Calculations on VNiSi (space group C2/m, No. 12) with GGA-PBEsol yield a B0 of 205 GPa.

With GGA-PBEsol, we obtain for CaLa₂ZrO₆ (space group R3, No. 146) a directional harmonic mean hole mass ⟨1/mh*⟩⁻¹ of 2.244 m0, a polycrystalline shear modulus in the Voigt-Reuss-Hill approximation of 55.33 GPa, a VRH Young's modulus of 142.6 GPa, a single-crystal elastic constant C11 of 236.1 GPa and a single-crystal elastic constant C12 of 118.3 GPa.

Calculations on K2LuInO4 (space group P2/m) with r²SCAN+D3(BJ) (remark: doubtful) yield a directional harmonic mean hole mass ⟨1/mh*⟩⁻¹ of 1.672 m0.

With r²SCAN, we obtain for Ge₅Si (space group I4̄m2, No. 119) ((001) biaxial strain, ε = +1.6%) a computed minimum direct band gap of 0.494 eV.

Calculations on Zr2VMo3N6 (space group P312) with GGA-PBEsol yield a lowest zone-centre optic mode frequency (negative when imaginary) of 130.5 cm^-1.

Calculations on Ga₇P₃Bi₃Sb (space group R3m, No. 160) with r²SCAN yield a mean atomic volume of 26.2 Å3/atom.

Calculations on MgInGaTe₄ (space group I4̄, No. 82) with GGA-PBEsol yield a formation enthalpy of -0.44 eV/atom.

With TPSS, we obtain for molybdenum mononitride (space group P6₃/mmc, No. 194) (pressurized to 4.5 GPa) a mean atomic volume of 10.0 Å3/atom. Experiment gives MoN (P63mc) at ambient pressure a volume of 10.01 Å³/atom (diffraction).

With r²SCAN-L, we obtain for CsK2TlF4 (space group Cm) a formation enthalpy of -2.52 eV/atom.

With r²SCAN, we obtain for MgCd₃Hg₂Te₆ (space group P3m1, No. 156) (+1.2% [11̄00] uniaxial strain) a lowest zone-centre optic mode frequency (negative when imaginary) of 16.28 cm^-1.

With r²SCAN, we obtain for InGa₃BAs₅ (space group Cm, No. 8) a ρ of 5.419 g/cm³, a mean nearest-neighbor separation of 2.329 angstrom, a unit-cell parameter a of 20.46 angstrom, a length of lattice vector b of 3.922 angstrom, a c-axis lattice parameter of 5.634 angstrom and an angle between the a and c axes of the conventional cell of 105.9 deg.

With r²SCAN, we obtain for CrAlGa₃ (space group R3̄m, No. 166) a ρ of 5.418 g/cm³, a mean nearest-neighbor separation of 2.428 angstrom, a unit-cell parameter a of 7.909 angstrom, a c-axis lattice parameter of 4.891 angstrom, a mean separation ⟨d⟩ between gallium and its 2 closest neighbors of 2.424 angstrom and a mean separation ⟨d⟩ between aluminum and its 2 closest neighbors of 2.446 angstrom.

Calculations on RbFeSe2 (space group I-4m2) with GGA-PBEsol (remark: not the ground state) yield a B0 of 31 GPa.

Calculations on Ca₆ZrS₈ (space group Fm3̄m, No. 225) with MVS yield a me* of 0.69 m0.

With r²SCAN, we obtain for chalcopyrite BeSiN2 (space group I-42d) (at 5 GPa) a mean atomic volume of 8.2 Å3/atom. In experiments on BeSiN2 (Pna21) at ambient pressure, the volume is 8.36 Å³/atom (diffraction).

With PET-OMat-S (machine-learned potential), we obtain for Mg₆Se₄TeS (space group Cm, No. 8) a B0 of 44 GPa.

With LDA, we obtain for NbAg2Cu (space group P4/mmm) a largest atomic spin magnetic moment of 0.000 μB.

With LAK, we obtain for L12 titanium trialuminide (space group Pm3̄m, No. 221) ((001) biaxial strain, ε = -0.5%) a mean atomic volume of 15.5 Å3/atom.

With GGA-PBEsol, we obtain for BaSrAl4O8 (space group P-31m) a mean clamped-ion dielectric constant of 3.155, a direction-averaged n(0) of 1.776 and a birefringence n∥ − n⊥ relative to the optic axis of -0.029.

With LDA, we obtain for BaCdGa₃ (space group F222, No. 22) a density of states within about 0.4 eV of the Fermi energy of 0.339 states/eV per atom.

With optB88-vdW, we obtain for Heusler MnRh₂Al a lowest zone-centre optic mode frequency (negative when imaginary) of 188.8 cm^-1.

Calculations on CaLaLiS₃ (space group C2/m, No. 12) with r²SCAN (remark: without LO-TO splitting) yield a highest Γ-point phonon frequency of 393 cm^-1.

With GGA-PBEsol, we obtain for LaTaNbCu₂ (space group I4̄m2, No. 119) a density of states within about 0.2 eV of the Fermi energy of 1.268 states/eV per atom.

With GGA-PBEsol, we obtain for ScInCO (space group R3̄m, No. 166) a B0 of 148 GPa.

With r²SCAN+rVV10, we obtain for Nb₃Se₂Te₄ (space group P3m1, No. 156) (pressurized to 2 GPa) a unit-cell parameter a of 3.566 angstrom, a c-axis lattice parameter of 20.37 angstrom, a ρ of 7.011 g/cm³, a mean nearest-neighbor separation of 2.720 angstrom, a minimum first-shell distance around Te of 2.771 angstrom and a maximum first-shell bond length around tellurium of 2.778 angstrom.

With PBEsol+D3(BJ), we obtain for CsSrInCl₆ (space group P312, No. 149) a computed band gap of 3.80 eV.

With r²SCAN, we obtain for Ta₂Nb₄C₃N₃ (space group P3m1, No. 156) a phonon resistivity ρph perpendicular to c at T = 300 K of 49.83 uOhm cm, a ρph(300 K) along c of 60.04 uOhm cm, an e-ph coupling constant of 0.880 and an average distance an electron travels between collisions at 300 K of 3.087 nm.

Calculations on HfNb2N (space group P4/nmm) (+1% biaxial strain in the (001) plane) with GGA-PBEsol yield a mean atomic volume of 14.9 Å3/atom.

Calculations on Zn₄InGaO₇ (space group P6₃/mmc, No. 194) ((112̄0) biaxial strain, ε = -1.2%) with GGA-PBEsol yield a mean atomic volume of 11.6 Å3/atom.

With r²SCAN, we obtain for Ta₆O (space group C2/m, No. 12) ((001) biaxial strain, ε = -2.4%) (remark: without LO-TO splitting) a highest Γ-point phonon frequency of 654 cm^-1.

With MACE-MPA-0 (machine-learned potential), we obtain for CsErTe₂ (space group R3̄m, No. 166) (remark: not the ground state) a lowest zone-centre optic mode frequency (negative when imaginary) of 45.54 cm^-1.

Calculations on Sc₂InY₂N₅ (space group C2/m, No. 12) with HSE yield a me* of 0.36 m0.